* ordered BeZn2STe0.5Se1.5 (space group C2, no. 5): MGGAC calculated band-gap energy 2.89 eV
* W3S8O (space group Cmmm, no. 65): PET-MAD-S 1.6 (machine-learned potential) Debye characteristic temperature from elastic data 393.9 K
* CaPN (space group P21/m, no. 11): SCAN+rVV10 volume per atom 16.5 Å^3/atom
* ZnBeGeTe4 (space group I-4, no. 82): WC volume per atom 27.5 Å^3/atom
* ordered Ba0.5Sr0.5Au2AgZn2 (space group C2/m, no. 12): r²SCAN+SOC calculated band-gap energy 0.00 eV
* metacinnabar (mercuric sulfide), +1% isotropic strain within the (001) plane: LDA+SOC (remark: without LO-TO splitting) top zone-centre optical mode 184 cm^-1; vs measured: HgS (F-43m): highest zone-centre phonon 177 cm⁻¹ (film, optical spectra)
* MgCu2SiTe4 (space group I-4, no. 82): DFT (PBEsol) volume per atom 27.2 Å^3/atom
* BaCu2O2 (space group I41/amd): PBEsol+U volume per atom 15.9 Å^3/atom; vs measured: volume 16.48 Å³/atom (diffraction)
* InNaLi2Cl6 (space group R3, no. 146): CAM-B3LYP calculated lowest direct bandgap 8.117 eV
* ZnBeMgSe3 (space group P3m1, no. 156), under +3.6% shear between [1-100] and [0001]: DFT (PBEsol) static dielectric constant 8.8
* WZr2S2Se4 (space group P3m1, no. 156): DFT-LDA (remark: doubtful: it includes the strain energy of another functional's geometry) formation energy -1.04 eV atom⁻¹
* Ta2TiBaO8 (space group P-3m1, no. 164): MS0 conduction-band effective mass 1.31 m0
* AgCd2GaO4 (space group I-42m): DFT (PBEsol) min. optical phonon freq. at Γ (imag. as negative) 50.80 cm^-1
* FeIn2Cu3S6 (space group C2, no. 5): DFT-LDA (remark: not the ground state) net magnetization 0.33 μB/atom
* Zn3Se2S (space group Cmc21, no. 36): r2SCAN meta-GGA alloy formation enthalpy from the P63mc parent compounds ZnS and ZnSe 4.283 meV/atom
* NbNi3 (space group Pmmn), +1% uniaxial strain along [010]: DFT (PBEsol) min. optical phonon freq. at Γ (imag. as negative) 145.5 cm^-1